Within LDA, cubic YSn3 (Fm-3m) (at 3 GPa) is found to have a cell volume per atom of 25.1 Å³/atom.
Within GGA-PBEsol, monoclinic TaNO (C2/m) (-0.8% biaxial strain in the (001) plane) is found to have a cell volume per atom of 13.3 Å³/atom. Experimentally, unstrained TaNO (C2/m) has a volume of 13.51 Å³/atom (diffraction).
Within PBE+D3(BJ), AsSe (P-3m1) is found to have an E_f of -0.10 eV/atom. In the lab, As4Se4 (monoclinic, P21/c) shows a formation enthalpy of -154 kJ/mol (298.15 K).
Within GGA-PBE, orthorhombic SmMoFe11 (Imm2) is found to have an E_f of 0.01 eV/atom.
Within GGA-PBE, orthorhombic Na3AgS2 (Ibam) is found to have an electron band mass of 0.40 m_e.
HfZr3Se8 (P-43m) (at 0.5 GPa) was studied in GLLB-SC, where its calculated lowest direct bandgap equals 1.381 eV.
tetragonal NaZnP (P4/nmm) was studied in MACE-MPA-0 (machine-learned potential), where its cell volume per atom equals 19.3 Å³/atom.
monoclinic PtCo2NiB4 (Pm) (-1.5% biaxial strain in the (100) plane) was studied in r²SCAN, where its distance from Ni to its farthest first-shell neighbor equals 2.216 Å and its strain component in the direction normal to (100) equals 1.633 %.
Within HSE06@PBE, trigonal SnZrSe4 (P-3m1) is found to have a calculated E_gap of 1.11 eV.
Within PET-OMat-S (machine-learned potential), Na3In (I4/mmm) (at 6 GPa) is found to have a cell volume per atom of 22.9 Å³/atom.
Within SevenNet-0 (machine-learned potential), orthorhombic Co3Cu3Sn2 (Pmm2) (remark: without LO-TO splitting) is found to have a highest-frequency Γ mode without LO–TO splitting of 218 cm⁻¹.
Within GGA-PBEsol, monoclinic Cu3In2AlO6 (C2/m) (+4.5% biaxial strain in the (010) plane) (remark: doubtful) is found to have a strain energy per atom of 47.52 meV atom⁻¹.
InGa2PAs2 (I-4m2) was studied in PET-MAD-S 1.6 (machine-learned potential), where its cell volume per atom equals 23.7 Å³/atom.
Within GGA-PBE, matlockite-type SrFCl (remark: without LO-TO splitting) is found to have a highest-frequency Γ mode without LO–TO splitting of 295 cm⁻¹.
Within LDA, cubic Ta2Si (Fm-3m) is found to have a density of states within about 0.2 eV of the Fermi energy of 0.659 states/eV per atom and a Fermi velocity averaged over the Fermi surface of 5.608 10⁵ m/s.
Within optB88-vdW, monoclinic ordered TaW0.5Mo0.5S4 (Cm) (remark: doubtful: it includes the strain energy of another functional's geometry) is found to have an E_f of -1.12 eV/atom.